Q: What does revPBE give for vacancy-ordered double perovskite cesium hexaiodotellurate(IV)?
A: The E_f is -0.82 eV/atom.

Q: What does DFT (PBEsol) give for 7M weberite calcium pyrotantalate?
A: The E_f is -3.10 eV/atom.

Q: What does RPA give for chromium monoboride (space group Cmcm, No. 63) (at the r²SCAN equilibrium geometry)?
A: The E_f is -0.48 eV/atom.
In the lab, CrB (Cmcm) shows a formation enthalpy of -75.4 kJ/mol (orthorhombic).

Q: What does revPBE+D3 give for TaPt₃ (space group P2₁/m, No. 11)?
A: The E_f is -0.74 eV/atom.

Task: estimate the DFT (r2SCAN) result for Ru₂Ge₃ (space group P4̄c2, No. 116).
Answer: E_f -0.32 eV/atom

Q: What does MS2 give for Tl₂Hg₃Se₄ (space group C2/c, No. 15)?
A: The E_f is -0.24 eV/atom.

Task: estimate the DFT (PBE) result for RhGa₃ (space group P4₂/mnm, No. 136).
Answer: E_f -0.42 eV/atom
In experiments on RhGa3 (P42/mnm), the formation enthalpy is -179.6 kJ/mol (powder, high-temperature direct synthesis calorimetry).

Task: estimate the DFT (r2SCAN) result for rock-salt hafnium(III) nitride (space group Fm3̄m, No. 225).
Answer: E_f -1.92 eV/atom
Experimentally, it has a formation enthalpy of -88.2 kcal/mol, or -1.91 eV/atom (B1, 298 K).

Q: What does DFT (PBE) give for MoPt (space group Pmma, No. 51)?
A: The E_f is -0.33 eV/atom.

Q: What does DFT (PBEsol) give for Ce2O3 (space group P-3m1)?
A: The E_f is -3.31 eV/atom.
Measurements on it find a formation enthalpy of -1820 kJ/mol (La2O3 type, 298 K).

Task: estimate the RPBE result for Rh₂TiSn (space group I4/mmm, No. 139).
Answer: E_f -0.70 eV/atom

Task: estimate the revPBE result for CuHg(SeO₃)₂ (space group P2₁/c, No. 14) (remark: it relaxed far from the starting structure).
Answer: E_f -0.54 eV/atom

Q: What does rVV10 give for ThCr2Si2-type BaPd₂As₂ (space group I4/mmm, No. 139)?
A: The E_f is -0.73 eV/atom.

Task: estimate the DFT (r2SCAN) result for Ti₅Ge₃ (space group P6₃/mcm, No. 193).
Answer: E_f -0.75 eV/atom
In the lab, it shows a formation enthalpy of -0.7234 eV/atom (powder, 298 K, Knudsen effusion mass spectrometry).

Task: estimate the vdW-DF2 result for dinickel orthosilicate (space group Fd3̄m, No. 227).
Answer: E_f -1.76 eV/atom
In the lab, it shows a formation enthalpy of -1390 kJ/mol (powder, 298.15 K).

Task: estimate the HSEsol result for wolframite indium orthotantalate.
Answer: E_f -2.52 eV/atom